Calculated properties

ScSeF in P4/nmm, tetragonal was studied in SCAN+rVV10, where its V/N equals 15.1 Å3/atom.

MnP-type PdSi in Pnma, orthorhombic (-2% biaxial strain in the (001) plane) was studied in r2SCAN, where its V/N equals 14.5 Å3/atom. As measured, unstrained PdSi (Pnma) has a volume of 14.51 Å³/atom (diffraction).

Within HSE06, Hf2Co3Al in R-3m, rhombohedral is found to have a V/N of 13.9 Å3/atom.

ZrTiSi in I4/mmm, tetragonal was studied in LDA, where its V/N equals 16.6 Å3/atom.